First-principles data

Crystal  Space group  System  experiment  Theory  Remark  Result
SrLa2SnO6  R-3  -  -  r2SCAN  -  formation energy -3.0 eV/atom
Be2Zn4Se2Te3S  Cm  -  -  HSE06  -  density 5.079 g/cm³; mean distance to the nearest neighbour 2.361 Å; lattice constant a 20.93 Å; lattice constant b 4.038 Å; lattice constant c 6.992 Å; β of the conventional cell 109.5 °
manganese gallium nitride (Mn3GaN)  Pm-3m  -  -  PBEsol  -  calculated band gap 0.0 eV
Na2MgZrSe4  P2/m  -0.5% biaxial strain in the (010) plane  -  HSE06  -  calculated band gap 1.5 eV
Be2CuAlTe4  I-42m  at p = 3 GPa  -  PBEsol  without LO-TO splitting  highest zone-center phonon 498 cm-1
ScRhGa5  P4/mmm  -  -  LDA  -  formation energy -0.6 eV/atom
CuAuSn  I4/mmm  (001) plane strained biaxially by +0.5%  -  r2SCAN  -  density of states within about 0.2 eV of the Fermi level 0.284 states/eV per atom; energy relative to the unstrained cell 0.290 meV/atom; mean in-plane stress, positive in tension 0.453 GPa
NaCdP  F-43m  -  -  PBEsol  -  volume 21 Å³/atom
NaAlAsH  P63mc  -  -  PBEsol+D3(BJ)-ATM  -  electron effective mass 0.31 m_e
Cd3Zn2S4Se  R3m  -  -  SG4  -  formation energy -0.6 eV/atom
Ta2NbCo6Ga3  Immm  -  -  PBEsol+DMFT  -  largest lasting moment of a d shell in the paramagnet 0.536 μB; largest instantaneous moment of a d shell 1.696 μB; mass enhancement of the quasiparticles 1.943
Ta4NiAl  I422  -  -  PBEsol  -  density of states within about 0.2 eV of the Fermi level 0.954 states/eV per atom; shear modulus (Hill average) 54.80 GPa; Young's modulus (Hill average) 151.0 GPa; elastic constant C11 290.8 GPa; elastic constant C12 175.5 GPa; elastic constant C13 157.5 GPa
BaCdIn3  I-4m2  +2% uniaxial strain along [100], other dimensions held  -  HISS  -  calculated band gap 0.0 eV
Ta3ZrW2  P4/mmm  +1% uniaxial strain along [001]  -  PET-OMAD-S (machine-learned potential)  -  lowest optical phonon at the zone centre (negative if imaginary) 62.90 cm⁻¹
Rb2HfIBr5  I4mm  -  -  r2SCAN0  -  calculated band gap 4.7 eV
MgCdIn4O8  F-43m  -  -  PBEsol  doubtful  hole mass (harmonic mean over directions) 8.706 m_e
Al5As3Sb2  Imm2  -  -  r2SCAN  doubtful: two programs disagree under PBEsol  volume 25 Å³/atom
SrZn  Cmcm  -  -  r2SCAN  -  density 4.052 g/cm³; mean distance to the nearest neighbour 2.927 Å; lattice constant a 4.780 Å; lattice constant b 11.45 Å; lattice constant c 4.580 Å; mean distance from the Zn site to its 2 nearest neighbours 2.577 Å
quicklime (CaO)  -  +3% uniaxial strain parallel to [110]  unstrained CaO (Fm-3m): volume 13.91 Å³/atom (diffraction)  PET-OMat-S+D3(BJ) (machine-learned potential)  -  volume 14 Å³/atom
paramontroseite vanadium dioxide  -  (010) plane strained biaxially by -1.2%  -  HSE12s  -  largest spin moment on one atom 0.880 μB; energy relative to the unstrained cell 2.762 meV/atom; mean in-plane stress, positive in tension -3.236 GPa
CoNiGeSi  Pmc21  -  -  r2SCAN+rVV10  -  formation energy -0.3 eV/atom
MgGa2Te4  R-3m  -  -  TM  doubtful: it includes the strain energy of another functional's geometry  formation energy -0.4 eV/atom
La3GaO  Pm-3m  -  -  PBEsol  -  formation energy -1.4 eV/atom
NaCdBi  F-43m  -  -  PBEsol  -  bulk modulus 32 GPa
GaAl2N2As  Cm  -  -  HSE06  doubtful  calculated band gap 0.2 eV
TiSi3C4  P-4m2  -  -  DD-RSH-CAM  -  calculated smallest direct gap 2.278 eV
Ti2Sn  I4/mmm  applied [001]–[100] shear of +1.2%  -  HSE06  -  calculated band gap 0.0 eV
LaCu2Au  P4/mmm  -  -  LDA  -  formation energy 0.0 eV/atom
InB3P3Sb  R3m  -  -  HSE06  -  formation energy 0.1 eV/atom
MgCd2Se2Te  Cmc21  -  -  HSE06  -  calculated smallest direct gap 1.498 eV
Ca4PAsI2  P2/m  -  -  PET-MAD-S 1.6+D3(BJ) (machine-learned potential)  -  volume 30 Å³/atom
Hf3SSe5  P3m1  at p = 2 GPa  -  DD-RSH-CAM  -  calculated band gap 1.0 eV